Computed values

Task: estimate the AM05 result for Sc3RhIr2Ge3 (space group Amm2, no. 38).
Answer: density of states N(E) averaged over approximately EF ± 0.2 eV 0.346 states/eV per atom

Task: estimate the PET-OMAD-S (machine-learned potential) result for In4PAsSb2 (space group Ama2, no. 40).
Answer: atomic volume 30.5 Å3/atom

Task: estimate the DFT (PBEsol) result for Ir2BC3 (space group Fmm2, no. 42).
Answer: ΔHf 0.33 eV per atom

Q: What does LAK give for K3Mg2F7 (space group I4/mmm, no. 139) (-1% biaxial strain parallel to (001))?
A: The theoretical band-gap energy is 7.53 eV.

Task: estimate the PET-MAD-S 1.6 (machine-learned potential) result for CuAgCdPbSe2Te2 (space group P1) (remark: without LO-TO splitting).
Answer: top zone-centre optical mode 196 cm^-1

In experiments on unstrained Y3Al5O12 (garnet, Ia-3d), the highest zone-centre phonon is 857 cm⁻¹ (powder, 300 K, Raman spectroscopy).
Task: estimate the DFT (r2SCAN) result for Y3Al5O12 (space group Ia-3d, no. 230) (cell parameters taken from Y3Fe5O12) (remark: without LO-TO splitting).
Answer: top zone-centre optical mode 785 cm^-1

Experiment gives unstrained Ni3Fe (Cu3Au type, Pm-3m) a saturation moment per atom of 1.2 μB (0 K, ordered state).
Task: estimate the rMS-RPBEl result for L12 Ni3Fe (+4.5% (111) biaxial strain, out-of-plane dimension fixed).
Answer: magnetization M 1.32 μB/atom

Q: What does DFT (PBEsol) give for Zr4Pd4In2BiSb (space group I-4, no. 82) (+1.5% (001) biaxial strain, out-of-plane dimension fixed)?
A: The strain-induced change in total energy is 8.042 meV per atom and the mean in-plane normal stress in the tension-positive convention is 3.931 GPa.

Task: estimate the optB88-vdW result for VWIr10 (space group Imm2, no. 44).
Answer: density of states N(E) averaged over approximately EF ± 0.4 eV 0.857 states/eV per atom

Q: What does DFT (PBEsol) give for Pt2CoAl3 (space group P4/mmm, no. 123)?
A: The density of states N(E) averaged over approximately EF ± 0.2 eV is 0.511 states/eV per atom, the G_Hill is 71.77 GPa, the E_VRH is 192.5 GPa, the elastic constant C11 is 295.9 GPa, the elastic constant C12 is 131.8 GPa and the elastic constant C13 is 179.3 GPa.

Task: estimate the DFT (r2SCAN) result for CsHgInF6 (space group P312).
Answer: ΔHf -2.47 eV per atom

Q: What does hybrid DFT (HSE06) give for AgNbWO6 (space group P-42_1m, no. 113)?
A: The ΔHf is -2.05 eV per atom.

Task: estimate the MS0 result for Ti2W7 (space group P-3m1, no. 164) (+1.2% [1-100] uniaxial strain).
Answer: density of states N(E) averaged over approximately EF ± 0.2 eV 0.708 states/eV per atom

Q: What does DFT (r2SCAN) give for In2Ga5P6Sb (space group R3m, no. 160)?
A: The atomic volume is 22.9 Å3/atom.

Task: estimate the hybrid DFT (HSE06) result for TiRuAs (space group P-62m) (on the lattice of TiFeAs).
Answer: density of states N(E) averaged over approximately EF ± 0.2 eV 0.408 states/eV per atom

In experiments on UCu2Si2 (I4/mmm), the band gap is 0 eV (a metal, no gap).
Task: estimate the DFT (r2SCAN) result for UCu2Si2 (space group I4/mmm, no. 139).
Answer: theoretical band-gap energy 0.00 eV

Task: estimate the HSE06+D3(BJ) result for HfBr2I2 (space group Cmmm) (on the lattice of PtBr2I2).
Answer: theoretical minimum vertical band gap 1.656 eV

Task: estimate the MACE-MPA-0 (machine-learned potential) result for CoRh2Pd2 (space group I4/mmm, no. 139).
Answer: lowest zone-center optical phonon frequency (negative if imaginary) 95.86 cm^-1

Q: What does BEEF-vdW give for Rh3Ru5 (space group I-4m2, no. 119)?
A: The theoretical band-gap energy is 0.00 eV.

Task: estimate the rVV10 result for C9H7P3 (space group P-1, no. 2).
Answer: average electron effective mass 1.58 m_0

Task: estimate the HSE03 result for TiTa2VS8 (space group P2/m, no. 10) (cell parameters taken from HfTa2VS8).
Answer: largest atomic spin magnetic moment 1.771 μB

Q: What does HSE06+D3(BJ) give for TiAsS4 (space group P2/m) (remark: doubtful: it includes the strain energy of another functional's geometry)?
A: The ΔHf is -0.77 eV per atom.

Task: estimate the PBEsol+SOC result for Co7Pt (space group Fm-3m, no. 225) (+3% (001) biaxial strain, out-of-plane dimension fixed).
Answer: density of states N(E) averaged over approximately EF ± 0.2 eV 1.259 states/eV per atom, largest atomic spin magnetic moment 1.782 μB and largest magnitude of the atomic orbital moment μL 0.081 μB

Q: What does rev-vdW-DF2 give for ZrTeHI (space group R3m, no. 160)?
A: The average electron effective mass is 0.76 m_0.

Q: What does DFT (r2SCAN) give for LaLu2TaO7 (space group Cmcm, no. 63) (remark: doubtful)?
A: The average electron effective mass is 1.14 m_0.

Task: estimate the DFT (PBEsol) result for Mn3Fe3PdNi (space group Cmcm, no. 63).
Answer: density of states N(E) averaged over approximately EF ± 0.4 eV 1.142 states/eV per atom, spin polarisation of the electronic states near the Fermi level 15.15 % and largest atomic spin magnetic moment 2.923 μB

Q: What does r2SCAN+D3(BJ)+SOC give for O (space group P4_2/mnm, no. 136)?
A: The largest atomic spin magnetic moment is 0.830 μB and the largest magnitude of the atomic orbital moment μL is 0.001 μB.

Task: estimate the DFT (PBEsol) result for Mg2ZrRh4Ge (space group P4/mmm, no. 123).
Answer: K0 173 GPa

Q: What does DFT (r2SCAN) give for CaV2O6 (space group C2/m) (-1.5% uniaxial strain along [010]) (remark: doubtful)?
A: The harmonic mean of the directional hole effective masses is 3.741 m_0.

Q: What does TM give for MgIn2Se4 (space group I422, no. 97) (under 4 GPa pressure) (remark: doubtful: the gap is so narrow that the bands may be crossed or inverted)?
A: The theoretical band-gap energy is 0.13 eV.

Task: estimate the DFT (r2SCAN) result for ordered Hg0.25Zn0.75Se (space group P-4m2, no. 115).
Answer: θD from the mean sound velocity 231.5 K

Q: What does DFT (r2SCAN) give for YHfGe (space group P4/nmm, no. 129)?
A: The crystallographic density Dx is 8.249 g cm⁻³, the mean nearest-neighbour distance is 2.954 Å, the cell parameter a is 4.175 Å, the c is 7.853 Å and the average Hf-site bond length (8 nearest neighbors) is 2.934 Å.